DFT results

Formula; Space group; Case; Functional; Remark; Result; experiment
hcp Ti; -; at 8 gigapascals; r²SCAN; -; volume 16.3 Å³ per atom; Ti (P63/mmc) at ambient pressure: volume 17.66 Å³/atom (diffraction)
NiAs-type NiSe; -; (0001) biaxial strain, ε∥ = +2%, ε⊥ = 0; PBE+rVV10L; -; density of states within about 0.2 eV of the Fermi level 0.683 states/eV per atom; -
CdAg6Cl8; Fm-3m; -; PET-OMat-S (machine-learned potential); -; "shear modulus (Hill average) 5.90 GPa; Young's modulus (Hill average) 16.75 GPa; elastic constant C11 42.05 GPa; elastic constant C12 31.56 GPa; elastic constant C13 29.73 GPa; elastic constant C33 43.99 GPa"; -
In8N7As; No. 146; -; PET-OMat-S (machine-learned potential); -; "elastic constant C44 50.21 GPa; Poisson's ratio (Hill average) 0.298; longitudinal speed of sound in a polycrystal 4.775 km/s; transverse speed of sound in a polycrystal 2.563 km/s; elastic Debye temperature 336.8 K"; -
Nb3TaC3Si; No. 156; -; MACE-MPA-0 (machine-learned potential); -; volume 12.6 Å³ per atom; -
CaRuO2Se; P4/mmm; -; PBE; -; volume 16.3 Å³ per atom; -
V2GeO; No. 65; at 8 gigapascals; LDA; -; density of states within about 0.2 eV of the Fermi level 0.627 states/eV per atom; -
ZrTiTe4; No. 164; -; r²SCAN+rVV10; doubtful: it includes the strain energy of another functional's geometry; formation energy -0.91 eV per atom; -
Al2InN3; No. 36; (001) plane strained biaxially by -1.5%; MACE-MPA-0 (machine-learned potential); without LO-TO splitting; highest zone-center phonon frequency 720 cm⁻¹; -
Pt3NiAl4; R3; +1.5% uniaxial strain along [11-20]; PBE; -; "energy relative to the unstrained cell 1.854 meV/atom; uniaxial stress, positive in tension 2.811 GPa"; -
Hf2GeSiTe2; No. 115; (001) plane strained biaxially by +1%; PBEsol; doubtful; "density of states within about 0.2 eV of the Fermi level 0.120 states/eV per atom; energy relative to the unstrained cell 1.839 meV/atom; mean in-plane stress, positive in tension 0.667 GPa"; -
In3PAsSb; No. 44; (001) plane strained biaxially by -0.75%; PBEsol+D3; -; volume 28.9 Å³ per atom; -